How well do first-principles methods describe GaBO3 (R-3c)?

Volume: calculated: r2SCAN 7.37 Å³/atom | lab: 8.53 Å³/atom (100 K, diffraction)